Calculated properties

- AgCuIn (#107), +0.5% uniaxial strain along [001]: GGA-PBEsol volume 16.5 Å³ per atom
- face-centered cubic Pd, +0.5% uniaxial strain along [111]: GGA-PBEsol volume 14.6 Å³ per atom; vs experiment: unstrained Pd (Fm-3m): volume 14.75 Å³/atom (diffraction)
- Al2PAs (#156): GGA-PBEsol volume 21.7 Å³ per atom
- B2 WMo, -0.75% biaxial strain in the (001) plane: PBE+rVV10L volume 15.7 Å³ per atom
- Tl2NiPbTe4 (I-42m): PET-OMat-S (machine-learned potential) volume 31.3 Å³ per atom
- CeIr2P2 (#129): GGA-PBEsol volume 16.1 Å³ per atom
- InGaPSb (#160), -0.5% biaxial strain in the (0001) plane: r2SCAN+D3(BJ)-ATM volume 26.8 Å³ per atom
- Al3As2Sb (#119), -2% biaxial strain in the (001) plane: GGA-PBE volume 25.0 Å³ per atom
- CoNiAl2 (Cmmm), +1% biaxial strain in the (001) plane: GGA-PBEsol volume 11.6 Å³ per atom
- SrTiO3 (#160): MACE-MPA-0 (machine-learned potential) volume 12.4 Å³ per atom; vs experiment: SrTiO3 (Pm-3m): volume 11.91 Å³/atom (diffraction)
- CaCo2SnO6 (R32), at 9 GPa: PET-OMat-S (machine-learned potential) volume 9.8 Å³ per atom
- α-Sn (Fd-3m): GGA-PBE volume 36.8 Å³ per atom; vs experiment: volume 34.19 Å³/atom (diffraction)
- Ti3Ag (#221): GGA-PBEsol volume 16.4 Å³ per atom; vs experiment: Ti3Ag (P4/mmm): volume 17.31 Å³/atom (diffraction)
- cubic spinel MgV2O4: SevenNet-l3i5 (machine-learned potential) (remark: not the ground state) volume 11.2 Å³ per atom; vs experiment: volume 10.66 Å³/atom (diffraction)
- Li7TaO6 (#146), +0.75% uniaxial strain along [1-100]: GGA-PBEsol volume 9.2 Å³ per atom
- Zn2Cd3Sn3O8 (#99): LDA volume 15.1 Å³ per atom